{"compound": "C₃S₈", "space_group": "P1̄, no. 2", "system": "P = 3 GPa", "method": "rVV10", "volume [Å³ per atom]": 18.1, "expt.": "C3S8 (P-1) at ambient pressure: volume = 20.98 Å³/atom (diffraction)"}
{"compound": "BiInSr₂O₂Te₃", "space_group": "Cm, no. 8", "method": "SevenNet-l3i5 (machine-learned potential)", "energy of formation [eV per atom]": -1.40}